First-principles data

hafnium(IV) sulfide (HfS₂) (R3̄m, No. 166) by r2SCAN+rVV10 -> layer ionisation energy 6.71 eV, layer electron affinity 5.08 eV, layer thickness between outermost nuclei 2.87 Å, layer strain when freed 0.0 %, layer spacing in the crystal 5.94 Å, shortest contact between layers 3.66 Å
C₆H₄CsNO₃ (P2₁/c, No. 14), sulfur atom occupying an oxygen lattice site, site 4e at 0.3 0.07 0.97 by r2SCAN+rVV10 with HSE06 band edges -> zero phonon line (electron capture at charge +1) 2.98 eV, relaxation energy (electron capture at charge +1) 0.69 eV, mean phonon energy (electron capture at charge +1) 90 meV, classical barrier to nonradiative capture (electron capture at charge +1) 1.88 eV, emission peak if radiative (electron capture at charge +1) 2.29 eV, emission width at 300 K (electron capture at charge +1) 0.61 eV
SrSn₀.₅Hf₀.₅O₃ (I4/mcm, No. 140), random solid solution by r²SCAN (remark: The cell didn't keep the structure that is given, since the atoms of one kind of site moved 0.32 Å together, so its values are those of a distorted form) -> formation energy -3.07 eV per atom
La₃GaO₆ (Cmc2₁, No. 36), lanthanum self-interstitial, in the growth that favours it most by r2SCAN with HSE06 band edges -> formation energy with Fermi level at valence band top (charge -3) 18.86 eV
HfZrO4 (Pc), Al on Hf's site next to Mg on Hf's site, an ordered alloy by r²SCAN (remark: the host may rearrange around Al_Hf–Mg_Hf(-1)) -> binding energy (positive if they attract) (Al_Hf(0) + Mg_Hf(-1) → Al_Hf–Mg_Hf(-1)) 1.03 eV
diamond-cubic germanium (Fd3̄m, No. 227), tungsten substitutional by r2SCAN with HSE06 band edges (remark: further charges may be stable) -> unpaired electrons (charge 0) 2
PtSi₃P₂ (P1, No. 1), oxygen atom occupying a phosphorus lattice site, site 1a at 0.94 0.56 0.6, in the growth that favours it most by r2SCAN with HSE06 band edges -> formation energy with Fermi level at valence band top (charge +1) 1.94 eV, formation energy with Fermi level at valence band top (charge 0) 2.52 eV, formation energy with Fermi level at valence band top (charge -1) 3.45 eV, formation energy with Fermi level at valence band top (charge -2) 4.93 eV
6H-SrIrO3 (C2/c), (110) surface, ending in half a plane of Sr2Ir2 over O by r²SCAN -> work function 3.87 eV; vs expt.: SrIrO3 (orthorhombic perovskite, Pnma): work function 5.3 eV (film, XPS secondary electron cut-off)
CaCuF₄ (I4/mcm, No. 140), (101) face, outermost layer F, subsurface Cu, from the bulk band edges by HSE -> ionization energy 9.28 eV
pentabismuth heptaoxide nitrate (Bi₅O₇(NO₃)) (P2₁/c, No. 14), lanthanum atom occupying a bismuth lattice site, site 4e at 0.35 0.69 0.91, in equilibrium with the phases into which the crystal would decompose by r2SCAN with HSE06 band edges -> formation energy with Fermi level in mid gap 0.20 eV
quadruple perovskite SrCu₃Fe₄O₁₂ (Im3̄, No. 204) by r²SCAN -> volume 9.7 Å³ per atom
Y₄C₂Se (R3̄m, No. 166) by r2SCAN+rVV10 -> layer net moment 1.58 μB per formula unit, layer thickness between outermost nuclei 9.15 Å, layer strain when freed 0.0 %, layer spacing in the crystal 12.81 Å, shortest contact between layers 4.20 Å
Ag₃Cu₃P₂S₈ (P1, No. 1), fluorine atom occupying a sulfur lattice site, site 1a at 0.4 0.5 0.78 by r2SCAN with HSE06 band edges -> transition level above valence band (+1/-1) 1.25 eV, transition level below conduction band (+1/-1) 1.08 eV
CaCuP (P6₃/mmc, No. 194), (101̄2) face, outermost layer CuP, subsurface 2 Ca by r²SCAN -> surface energy 1.00 J/m²
silver metagermanate (Ag₂GeO₃) (P2₁2₁2₁, No. 19) by r²SCAN -> nearest neighbours (Ge–O) 1.73 Å, nearest neighbours (Ag–O) 2.14 Å
Mn2Au5 (C2/m), (100) surface, ending in Au over Au and Mn by r²SCAN -> moment within spheres of topmost atoms (Mn) 4.35 μB
SrMgAu (Pnma, No. 62), (100) face, outermost layer Sr, subsurface Mg by r²SCAN -> surface energy 0.74 J/m²
Li4P2S6 (P-3m1), Br on S's site, site 6i at 0.23 0.77 0.24 by r2SCAN with HSE06 band edges -> transition level above valence band (+1/0) 1.93 eV, transition level below conduction band (+1/0) 1.79 eV, transition level above valence band (0/-1) 2.34 eV, transition level below conduction band (0/-1) 1.39 eV
ordered ZnTe₀.₂₅Se₀.₇₅ (R3m, No. 160), lithium atom occupying a zinc lattice site, site 3a at 0 0 0.75 by DD-RSH-CAM -> transition level above valence band (0/-1) 0.08 eV, transition level below conduction band (0/-1) 1.92 eV
Sr₂Pt₃In₄ (P6̄2m, No. 189), (112̄0) face, outermost layer a half-occupied layer of In, subsurface 2 Sr by r²SCAN -> work function 3.39 eV
Fe2MnAl (I4mm), Fe migration by the interstitial mechanism, path: the easiest by r2SCAN on a learned potential's paths -> migration barrier 0.63 eV
alpha-germanium(II) sulfide, germanium-on-sulfur antisite, in the growth that favours it most by r2SCAN+rVV10 with HSE06 band edges (remark: further charges may be stable) -> formation energy with Fermi level in mid gap 1.67 eV
Pb2(BO3)Br (P321), interstitial H by r2SCAN with HSE06 band edges -> transition level above valence band (+1/-1) 2.71 eV, transition level below conduction band (+1/-1) 1.57 eV
Cu₅Cr₂O₁₀ (P1̄, No. 2), (001) face, outermost layer O, subsurface O and Cu by r²SCAN -> surface energy 0.25 J/m²